[LDA] niobium silicide Nb₃Si (space group Pm3̄m): cell volume per atom = 16.3 Å^3/atom [experimental value: volume 18.79 Å³/atom (diffraction)]
[PBEsol] CLYC (caesium lithium yttrium chloride) (remark: without LO-TO splitting): ω_max(Γ) = 281 cm⁻¹